Calculated properties

Compound & Symmetry & Case & experimental value & Method & Remark & Volume [Å³ per atom] \\
\hline
orthorhombic Rh$_{5}$Al$_{3}$ & Cmmm & - & - & r2SCAN & - & 13.5 \\
orthorhombic Ca$_{3}$LuNP$_{2}$ & Immm & - & - & MACE-MPA-0+D3(BJ) (machine-learned potential) & - & 21.0 \\
tetragonal dimercury diiodide & I4/mmm & - & volume 35.39 Å³/atom (diffraction) & r2SCAN+D3(BJ) & - & 35.8 \\
trigonal Ti$_{6}$O & P$\bar{3}$1m & -1.2% biaxial strain in the (11-20) plane & unstrained Ti6O (P-31m): volume 15.43 Å³/atom (diffraction) & HSE06 & - & 14.8 \\
tetragonal Zn$_{2}$SiTe$_{4}$ & I$\bar{4}$2m & - & - & r2SCAN & - & 30.3 \\
tetragonal FeAgO$_{4}$ & I$\bar{4}$ & -0.8% biaxial strain in the (100) plane & - & PBEsol & - & 14.0 \\
C5H4N2O2 & P21/m & -1% uniaxial strain along [010] & unstrained C5H4N2O2 (P21/m): volume 10.17 Å³/atom (293 K, diffraction) & optB88-vdW & - & 9.5 \\
tetragonal Ru$_{3}$Co$_{2}$ & I4/mmm & +2.4% uniaxial strain along [001] & - & PBEsol & - & 12.3 \\
tetragonal Cu$_{3}$AgSn$_{5}$ & I$\bar{4}$m2 & - & - & r2SCAN & - & 21.1 \\
WC-type molybdenum mononitride & P$\bar{6}$m2 & - & MoN (P63mc): volume 10.01 Å³/atom (diffraction) & MS2 & - & 10.0 \\
orthorhombic MgVO$_{3}$ & Cmcm & +0.8% biaxial strain in the (100) plane & unstrained MgVO3 (Cmmm): volume 13.88 Å³/atom (diffraction) & MACE-MPA-0 (machine-learned potential) & - & 14.8 \\
monoclinic KInP$_{2}$S$_{7}$ & C2 & at 0.5 GPa & KInP2S7 (C2) at ambient pressure: volume 24.74 Å³/atom (diffraction) & HSE06 & - & 25.5 \\
monoclinic AgGe$_{2}$Te$_{3}$ & C2/c & - & - & MACE-MPA-0 (machine-learned potential) & - & 26.4 \\
monoclinic ordered Mg$_{0.25}$Cd$_{0.75}$Te & P2$_{1}$/m & - & - & optPBE-vdW & - & 29.1 \\
tetragonal CuSbAs$_{2}$ & I$\bar{4}$2d & -1.5% biaxial strain in the (001) plane & - & SevenNet-0 (machine-learned potential) & doubtful: it relaxed to a cell whose proportions differ from the given one's by over 8% & 24.8 \\
tetragonal Fe$_{2}$Pt$_{2}$PdNi & P4mm & - & - & PET-OMat-S (machine-learned potential) & - & 13.0 \\
rhombohedral Al$_{6}$N$_{5}$As & R3 & - & - & r2SCAN & - & 12.0 \\
Ba2Fe2OSe2Br2 & I4/mmm & - & - & PBEsol & - & 22.2 \\
tetragonal TaNb$_{6}$ & I4/mmm & +0.8% biaxial strain in the (001) plane & - & MACE-MPA-0 (machine-learned potential) & - & 18.4 \\
orthorhombic Nb$_{3}$SnC & Cmcm & - & - & PBEsol & - & 15.9 \\
K2CdSnI6 & R3 & - & - & PBEsol & - & 41.0 \\
tetragonal La$_{2}$Pt$_{2}$Pd$_{2}$P$_{3}$ & I$\bar{4}$m2 & - & - & HSE06 & - & 18.7 \\
orthorhombic Nb$_{3}$CrN$_{3}$ & Immm & - & - & PBEsol & - & 10.9 \\
monoclinic Ca$_{2}$W$_{2}$N$_{5}$ & C2/m & - & - & PBEsol & - & 14.4 \\